Simulation summary

At the HSE03 level, a tetragonal Al₂SeSi(110) slab in #122 (slab thickness = 10.1 Å) shows an E_vac − E_CBM of 4.4 eV. According to r²SCAN+D3(BJ), a neutral vacancy on the selenium sublattice (V_Se) in trigonal Se₂Te₄Zr₃ in #164 (supercell size: 36 atoms) has a mean radial displacement of the defect's first coordination shell (positive outward) of 0.337 angstrom and a greatest distance moved by any host atom of 0.403 angstrom. At the DFT-HSE06 level, monoclinic Bi₄Cs₄HgRb₄Zn in #12 shows a conduction-band effective mass of 0.24 m_0. According to DFT-HSE06, In substituting for Zr in monoclinic ZrO2 in P21/c (1 in 16) has a calculated widest gap in the density of states around E_F of 3.393 eV, a calculated HOMO-LUMO energy gap ΔE_HL of 1.926 eV, a total magnetization of the cell of 1 μ_B and a largest on-site spin moment of 0.621 μ_B. As measured, undoped ZrO2 (P21/c) has a band gap of 5.5 eV.